Simulation summary

* ordered Hf₀.₅Ti₀.₅O₂ [No. 26], under biaxial strain of +1.5% in the (100) plane, other dimensions fixed: HSE06 hybrid DFT calculated band gap 4.2 eV; vs expt.: Hf0.5Ti0.5O2 (orthorhombic, Pbcn): optical gap 3.42 eV (film, annealed, indirect allowed transition, XPS Hf:Ti 0.38:0.62, optical absorption)
* ordered SnS₀.₅Se₀.₅ [No. 25], at the lattice parameters of Pb₂SSe: revPBE calculated band gap 0.0 eV
* ordered Ba₀.₅Ca₀.₅ZrO₃ [No. 123], external pressure of 6 GPa: DFT (PBE) calculated band gap 3.3 eV
* ordered W₀.₅Mo₀.₅O₃ [No. 25], under biaxial strain of +2% in the (010) plane, other dimensions fixed: HSE06@PBE calculated band gap 1.8 eV
* MoSSe, sheet: r2SCAN meta-GGA calculated band gap 1.8 eV
* WS₂ [No. 194]: PBE0 calculated band gap 2.1 eV; vs expt.: band gap 1.49 eV (scanning tunnelling spectroscopy)
* ordered NaBiSe₁.₅S₀.₅ [No. 44]: LAK calculated band gap 1.0 eV
* 1T-HfSe2 [P-3m1]: GW (G0W0@PBE) calculated band gap 1.0 eV; vs expt.: band gap 1.13 eV (CdI2 type, indirect, optical absorption)
* ZrSe2 [Pca21]: DFT (PBEsol) calculated band gap 0.5 eV; vs expt.: ZrSe2 (P-3m1): band gap 1.18 eV
* LuVCd [No. 107], at the lattice parameters of ScVCd: DFT (PBEsol) calculated band gap 0.0 eV
* GaAl₆N₇ [No. 160], (0001)-plane biaxial strain: -1%: DFT (PBE) calculated band gap 2.8 eV
* YNbO₄ [No. 14], under biaxial strain of -1.5% in the (100) plane, other dimensions fixed: HSE06@PBE calculated band gap 4.2 eV; vs expt.: YNbO4 (C2/c): optical gap 4.4 eV (at an unstated temperature, from Tauc plots of transmittance, on a single crystal)